DFT results

Within r2SCAN+rVV10, Rb2AgBi (space group #63) is found to have a theoretical band gap E_g of 1.14 eV. (NO2)BrF6 (nitryl hexafluorobromate) (space group #148) was studied in a learned potential, harmonic, on a structure that the potential relaxed and DFT didn't, where its MLIP-predicted lowest ω_opt(Γ) (< 0 if imaginary) equals 50 cm⁻¹, its highest Γ-point phonon frequency without LO-TO splitting (machine-learning potential) equals 2441 cm⁻¹, its lowest cell-doubling zone-boundary phonon frequency (MLIP, imaginary modes shown as negative) equals -34 cm⁻¹, its MLIP minimum phonon frequency ω_min (negative if imaginary, otherwise 0) equals -34 cm⁻¹ and its highest phonon frequency from a machine-learned interatomic potential equals 2456 cm⁻¹. ordered Ba0.5Ca0.5Nb2O4 (space group #11) (gap: HSE06, wavelength: 589, thickness: 500) was studied in an independent-particle absorption spectrum (r2SCAN, shifted to HSE06's gap), where its theoretical blueshift of the optical absorption onset from the electronic band gap equals 0.11 eV, its optical constant n at 589 nm equals 3.21 and its birefringence (λ = 589 nm) equals 1.406. LiPt2Bi3 (space group Fmm2) was studied in GGA-PBE, where its cell volume per atom equals 23.1 Å^3/atom. Pt2Be (space group #139) was studied in r²SCAN, where its heat of formation equals -0.59 eV/atom. Within r2SCAN+rVV10, Na2ZrO3 (sodium metazirconate) (space group #12) is found to have an electron density-of-states effective mass of 1.25 m0, an electron effective mass in the lightest direction of 0.99 m0, an electron effective mass in the heaviest direction of 1.98 m0, a CB to CB+1 separation ΔE at the CBM k-point of 0.79 eV, a density of states effective mass of holes m_dh of 10.01 m0 and a hole effective mass in the lightest direction of 3.20 m0. CsHgTaTe4 (space group #82) was studied in r²SCAN, where its static relative permittivity equals 10.6. YRuP (space group #62) was studied in r2SCAN, from the Fermi surface, where its average plasma frequency equals 2.16 eV. OsS2 (space group Pnnm) (temperature: 300, grain: 50) was studied in Boltzmann equation in PET-MAD, on a structure that the potential relaxed and DFT didn't, where its κ_C/(κ_P + κ_C) at room temperature (phonon BTE, ML potential) equals 0.0 %, its 4ph share of the total scattering rate of heat-carrying phonons at room temperature (phonon BTE with an ML potential) equals 7 %, its κ-weighted median phonon MFP (MLIP, BTE, 300 K) equals 106.5 nm and its direction-averaged κ_L for 50 nm grains at room temperature from the phonon BTE with an MLIP equals 10.98 W/(m K). Within a calculation of masses (PBEsol's bands fitted to HSE06's, with spin-orbit coupling), vacancy-ordered double perovskite rubidium hafnium chloride (carriers: electrons) is found to have an effective mass m* of electrons along the axis of smallest mass from the HSE06 hybrid functional of 2.09 m0, a HSE06 conduction-band effective mass in the heavy-mass direction of 2.09 m0, a m*_DOS,e (HSE06) of 3.39 m0, an assured HSE06 electron DOS effective mass of 3.39 m0, an n-type Fermi surface complexity factor N_v*K* from HSE06 of 2.1 and an assured electron Fermi-surface complexity factor N_v*K* at the HSE06 level of 2.1. PbNb2S4 (space group #166) was studied in r²SCAN, where its cell volume per atom equals 21.2 Å^3/atom. Na2CdPb (space group #216) was studied in linear response in PBEsol, where its electron-phonon coupling strength equals 0.23. BaPb (space group Cmcm) was studied in isotropic Eliashberg theory in PBEsol, where its isotropic Eliashberg T_c equals 0.0 K. Ca3MgTiN4 (space group Pnna) was studied in r2SCAN with independent particles and HSE06's gap, where absorption reaches 1 per μm, where its optical absorption edge taken at α = 1 μm⁻¹ equals 3.48 eV. Within r2SCAN+rVV10, BaAl2 (space group #227) is found to have a heat of formation of -0.26 eV/atom. Lu2SiCl2 (space group R-3m) was studied in r2SCAN+D4, where its cell volume per atom equals 24.9 Å^3/atom. Within r²SCAN, Lu3GaZr2F20 (space group #31) is found to have a heat of formation of -3.98 eV/atom. TlCrSe2 (space group #160) was studied in HSE, where its theoretical band gap E_g equals 0.00 eV. Within r2SCAN+rVV10, Cs3NbS4 (space group #217) is found to have a cell volume per atom of 36.2 Å^3/atom. Within HSE, delafossite CuTaN2 (space group R-3m) is found to have a theoretical direct gap E_g^dir of 1.75 eV and a theoretical band gap including spin-orbit coupling of 1.45 eV. In experiments on CuTaN2 (R-3m), the band gap is 1.5 eV (delafossite, powder, diffuse reflectance). Within r²SCAN, Zr2Ru3Si (space group #166) is found to have a minimum optical phonon frequency at q = 0 of -56 cm⁻¹ and a maximum zone-center phonon frequency without the nonanalytic correction of 426 cm⁻¹. Within a calculation of effective masses (r2SCAN on HSE06+D3's structure, without spin-orbit coupling), Hg3ZrSe2Cl6 (space group #14) is found to have a depth of the highest opposite-spin valence state below the valence band maximum of 0.00 eV. Within r²SCAN, Ba2SnH6 (space group #166) is found to have a theoretical band gap E_g of 0.88 eV. Within Boltzmann equation in PET-MAD, on a structure that the potential relaxed and DFT didn't, KBeSb (space group #194) (temperature: 300, grain: 50) is found to have a κ_C/(κ_P + κ_C) at room temperature (phonon BTE, ML potential) of 0.0 %, a 4ph share of the total scattering rate of heat-carrying phonons at room temperature (phonon BTE with an ML potential) of 30 %, a κ-weighted median phonon MFP (MLIP, BTE, 300 K) of 35.2 nm and a direction-averaged κ_L for 50 nm grains at room temperature from the phonon BTE with an MLIP of 4.45 W/(m K).